| Formula | Symmetry | Case | Functional | Result | experiment |
|---|---|---|---|---|---|
| Hf3Co4Cu2Al3 | P-3m1 | - | r2SCAN | density 9.63 g/cm³; cohesive energy 5.19 eV/atom; states at Fermi level 0.37 per eV per atom | - |
| CaCo2N2 | Immm | - | r2SCAN | shear modulus 62 GPa; Young's modulus 162 GPa | - |
| beta-FeSe | P4/nmm | - | r2SCAN+rVV10 | theoretical least direct gap 0.65 eV | - |
| orthorhombic calcium zirconate | Pnma | - | HSE06 | volume 12.8 Å³ per atom | volume 12.87 Å³/atom (diffraction) |
| LiMo2BO8 | P2 | - | r2SCAN | volume 11.9 Å³ per atom | - |
| vanadium(II) chloride (VCl2) | Pnnm | - | r2SCAN | volume 20.9 Å³ per atom | - |
| CsGaSnTe4 | I222 | temperature: 300 | Boltzmann equation in PET-MAD, on a structure that the potential relaxed and DFT didn't | mean lattice thermal conductivity at 300 K by the Boltzmann equation in a learned potential 0.93 W/(m K); lattice thermal conductivity in its best direction at 300 K by the Boltzmann equation in a learned potential 2.13 W/(m K); lattice thermal conductivity in its worst direction at 300 K by the Boltzmann equation in a learned potential 0.32 W/(m K); ratio of the best direction's lattice thermal conductivity to the worst's at 300 K by the Boltzmann equation in a learned potential 6.71; mean lattice thermal conductivity with one isotope of each element at 300 K by the Boltzmann equation in a learned potential 0.94 W/(m K); mean width of the phonons, as a share of their frequency, at 300 K by the Boltzmann equation in a learned potential 3.3 % | - |
| NaBC2O6 | C222_1 | - | r2SCAN | volume 11.6 Å³ per atom | - |